Simulation summary

* PtNiAg2Al6 [Cm], Si substituting for Al (next to 3 Ag, 6 Al, 1 Ni and 1 Pt), 16.7% Si: DFT-LDA electronic density of states near the Fermi level (within about 0.4 eV) 0.265 states/eV per atom
* CuPt-ordered GaP0.5As0.5 (11-20) surface [R3m], 9.8 Å thin film: MACE-MPA-0 (machine-learned potential) E_surf 0.64 J/m2
* In2ScAlN4 [Cm]: GW (G₀W₀@PBE) calculated band gap Eg 1.84 eV
* W2Mo2S7Se [Cm], Cl substituting for S (site 4 of 7), 1 in 14: PBE+D3(BJ) substitutional energy 1.47 eV
* ordered Sc0.5In0.5N (010) surface [C2/m], 4.9 Å thin film: DFT-LDA (remark: doubtful: it includes the strain energy of another functional's geometry) E_surf 2.56 J/m2
* LiCuS (101) surface [P4_2/mmc], 12.7 Å thin film: PBE+D3 electron affinity 2.32 eV
* Mg3Zn3TeSe5 [P31m], Sb dopant on a Se site (next to 1 Mg and 3 Zn), 20% Sb doping: HSE calculated ε(lowest unoccupied) − ε(highest occupied) 0.000 eV
* Sb2Se2Te [R3m], sheet, 3 layers: PBE+D3 (remark: doubtful) electron affinity 4.22 eV
* ordered GaP0.2As0.8 [Cm], In dopant on a Ga site (site 3 of 5), 1 in every 15 substituted: PET-OMat-S (machine-learned potential) substitutional energy 0.36 eV
* 4H-tin disulfide, neutral S vacancy (site 2 of 2), supercell of 24 atoms: HSE06@PBE calculated largest spacing between adjacent energy levels near the Fermi level 1.195 eV, calculated ε(lowest unoccupied) − ε(highest occupied) 1.195 eV; vs lab value: undoped SnS2 (4-layer polytype, P63mc): band gap = 2.22 eV (optical absorption)
* strontium magnesium tungstate (100) surface [I4/m], 11.1 Å thin film: GGA-PBEsol IP 5.47 eV
* BiFe2AlO6 [R3], Pb dopant on a Bi site, 1 in every 4 substituted: GGA-PBEsol net magnetic moment of the simulation cell (spin only) 3 μB, largest atomic spin magnetic moment 3.644 μB
* ordered In0.4Ga0.4Al0.2P [Cm], neutral P vacancy (site 4 of 5), supercell of 30 atoms: DFT-LDA (remark: doubtful) net magnetic moment of the simulation cell (spin only) 0.350 μB, largest atomic spin magnetic moment 0.022 μB
* Zr2NbCN2 [Imm2], O dopant on a N site (site 2 of 2), 1 in every 10 substituted: SevenNet-l3i5 (machine-learned potential) substitutional energy -1.26 eV
* InAl2SbAs2 (100) surface [Imm2], 8.4 Å thin film: GGA-PBEsol E_surf 0.61 J/m2
* Pt5CdAs [P4/mmm], neutral Cd-on-As antisite, 28-atom cell, from the pure elements: PET-OMAD-S (machine-learned potential) defect formation energy 2.08 eV
* 1T-HfSe2 [P-3m1], sheet, 1 layer: rSCAN (remark: doubtful: it includes the strain energy of another functional's geometry) ΔEf -1.54 eV/atom
* Pt2Si [I4/mmm], (100) surface, 11.9 Å film: GGA-PBE E_surf 1.52 J/m2
* HfZrNi2Sn2 [R3m]: PET-OMat-S+D3(BJ) (machine-learned potential) GH 79.48 GPa, Young's modulus (Voigt–Reuss–Hill average) 199.5 GPa, stiffness matrix element C11 237.8 GPa, stiffness matrix element C12 80.34 GPa, stiffness matrix element C13 89.19 GPa, stiffness matrix element C33 228.5 GPa
* WTiN2 (10-10) surface [P-3m1], 7.4 Å thin film: GGA-PBE electronic density of states near the Fermi level (within about 0.2 eV) 0.538 states/eV per atom
* TiVSiGe [Pm], with -0.8% equibiaxial strain parallel to (010) in the ordered crystal's frame: GGA-PBEsol electronic density of states near the Fermi level (within about 0.4 eV) 0.692 states/eV per atom
* ordered Hf0.5Zr0.5Ti2VSi4 [Cmmm]: GGA-PBEsol mean interatomic distance between hafnium and its 12 nearest neighbouring atoms 2.796 Å
* B20 nickel monosilicide: GGA-PBEsol ΔEf -0.51 eV/atom; vs lab value: NiSi (Pnma): formation enthalpy = -85.772 kJ/mol
* TiPtSiGe [Pmn2_1]: PET-OMAD-S (machine-learned potential) atomic volume 15.7 Å3/atom
* Ga2NAs (11-20) surface [P3m1], 5.4 Å thin film: GGA-PBE mean nearest-neighbour distance 2.058 Å, film thickness t from the outermost nuclear positions 4.579 Å, closest atom–atom distance 1.883 Å
* MgO [Fm-3m], (001) surface, 17.0 Å film: PBE+D4 IP 5.18 eV; vs lab value: MgO (Fm-3m): ionisation energy = 6.7 eV (MIES)
* IrPt3GeSi3 [Pm]: LAK electronic density of states near the Fermi level (within about 0.4 eV) 0.231 states/eV per atom
* zirconium disulfide (100) surface [Pca2_1], 6.4 Å thin film: DFT-LDA (remark: doubtful: it includes the strain energy of another functional's geometry) E_surf 1.12 J/m2
* cupric oxide [P4_2/mmc]: GGA-PBE unit-cell parameter a 2.944 Å, c-axis lattice parameter 5.160 Å
* zinc-blende copper(I) chloride (110) surface, 5.8 Å thin film: DFT-LDA (remark: doubtful: the cells may differ in a second way, such as a distortion that only some of them made, so their differences needn't come from the stated change) IP 5.67 eV
* ordered In0.2Al0.8 (110) surface [I4/mmm], 4.2 Å thin film: PET-OMat-S (machine-learned potential) E_surf 0.71 J/m2
* ScLaBiAlO6 [R3]: DFT-LDA static k value 41.1